DFT results

Zn4SSe3 in P3m1, -1.5% biaxial strain in the (0001) plane, other dimensions held; HSE06 hybrid DFT; calculated direct gap Eg,dir: 2.523 eV; E_strained − E_unstrained: 5.005 meV/atom; mean in-plane stress σ∥ (positive = tensile): -2.470 GPa
AlGaInN3 in Cm, #8; DSH; calculated direct gap Eg,dir: 2.868 eV
In3Al2As5 in R3m, on the lattice of In3Al2P5; r2SCAN meta-GGA; calculated direct gap Eg,dir: 1.284 eV
ordered BeS0.5Se0.5 in P-4m2, #115, at 2 GPa; GLLB-SC; calculated direct gap Eg,dir: 4.245 eV
Al2CdCl8Zn in P1, #1; HSE06+D3(BJ); calculated direct gap Eg,dir: 4.372 eV
CsMg2NaP2 in P4mm, #99; M05-2X; calculated direct gap Eg,dir: 3.532 eV
CsPbBr3 in R-3c, +3% biaxial strain in the (0001) plane; evGW0@r2SCAN; calculated direct gap Eg,dir: 3.337 eV
CdInPTe in R3m, #160; r2SCAN meta-GGA; calculated direct gap Eg,dir: 0.195 eV
AgAlS2 (silver aluminium sulfide) in P-4m2, #115, at 0.5 GPa; r2SCANh; calculated direct gap Eg,dir: 2.779 eV; vs experiment: AgAlS2 (I-42d) at ambient pressure: band gap = 3.13 eV (single crystal, room-temperature gap)
K3TaS4 in P-43m; r2SCAN meta-GGA; calculated direct gap Eg,dir: 3.683 eV
AuBrCO in Pmn21, #31, on the lattice of CuCOBr; HSE06+D3; calculated direct gap Eg,dir: 3.828 eV
KNa4CuO2Se in P4/mmm, +3% uniaxial strain along [001]; HSEsol; calculated direct gap Eg,dir: 2.697 eV
CaMn2O8 in P-3m1, #164; mTASK; calculated direct gap Eg,dir: 2.440 eV
BiCu2LaO2Se2 in P4mm, #99, +1% biaxial strain in the (100) plane; LC-ωPBE; calculated direct gap Eg,dir: 5.369 eV
rutile tin dioxide, +2.4% uniaxial strain along [100], other dimensions held; HSE06 hybrid DFT; calculated direct gap Eg,dir: 2.620 eV; vs experiment: unstrained SnO2 (tetragonal, P42/mnm): band gap = 3.6 eV
GaAl3N4 in P-4m2, -2.4% biaxial strain in the (001) plane; HSE06 hybrid DFT; calculated direct gap Eg,dir: 4.716 eV; vs experiment: GaAl3N4 (alloy, P63mc): band gap = 5.2 eV (film, doped, 295 K, photoluminescence)
ordered Sc0.5In0.5N in I41/amd, #141; BLYP; calculated direct gap Eg,dir: 1.631 eV
skutterudite iridium triantimonide, -0.8% biaxial strain in the (111) plane; HSE06 hybrid DFT; calculated direct gap Eg,dir: 0.727 eV
HgTe in F-43m; CAM-B3LYP; calculated direct gap Eg,dir: 2.120 eV; vs experiment: band gap = 0 eV (a semimetal, at an unstated temperature)
Y2C3N6 in C2/m, -3% biaxial strain in the (001) plane; HISS; calculated direct gap Eg,dir: 4.254 eV; E_strained − E_unstrained: 13.50 meV/atom; mean in-plane stress σ∥ (positive = tensile): -6.004 GPa
Ca2LaNbO6 in R3, #146, +2% biaxial strain in the (0001) plane; HSE06 hybrid DFT; calculated direct gap Eg,dir: 5.354 eV
HfSi3C4 in P-4m2, on the lattice of TiSi3C4; N12-SX; calculated direct gap Eg,dir: 1.551 eV
ordered Sc0.75In0.25N in I4/mmm, #139, -1% uniaxial strain along [001]; HSE06 hybrid DFT; calculated direct gap Eg,dir: 1.791 eV
Cl6CsV in R-3, #148; HSE06 hybrid DFT; calculated direct gap Eg,dir: 2.086 eV